{"formula": "Co3AgAl3", "sg": "I4mm", "xc": "PET-OMat-S (machine-learned potential)", "incompressibility [GPa]": 106}
{"formula": "Al6 As2 P1 Sb3", "sg": "Cm", "xc": "DFT (LDA)", "calculated minimum direct band gap [eV]": 0.566}
{"formula": "Ta4Mn", "sg": "I4/m", "xc": "DFT-r2SCAN", "density of states N(E) averaged over approximately E_F ± 0.2 eV [states/eV per atom]": 0.784}
{"formula": "Cs2KMoBr6", "sg": "Fm-3m", "xc": "DFT (LDA)", "remark": "doubtful: the result may have an error that comes from the set-up or the analysis", "largest local magnetic moment (spin contribution) [Bohr magnetons]": 2.062}
{"formula": "Al4 Ca2 Ga3 Pd1", "sg": "P-4m2", "xc": "PET-OMat-S (machine-learned potential)", "volume per atom [A^3/atom]": 20.0}
{"formula": "C22H14N2", "sg": "P21/c", "case": "at 4 GPa", "xc": "r2SCAN+D3(BJ)", "volume per atom [A^3/atom]": 7.8, "experiment": "C22H14N2 (P21/c) at ambient pressure: volume = 9.59 Å³/atom (293 K, diffraction)"}
{"formula": "hafnium(IV) silicate", "sg": "Cmmm", "case": "+1.2% biaxial strain in the (010) plane", "xc": "DFT-HSE06", "CBM effective mass [m_0]": 0.51}
{"formula": "Al1 B1 P1 Sb1", "sg": "Pm", "xc": "PBEsol+D3(BJ)", "remark": "doubtful: the k-mesh, or the interpolation on it, may be too coarse", "density of states N(E) averaged over approximately E_F ± 0.2 eV [states/eV per atom]": 0.116}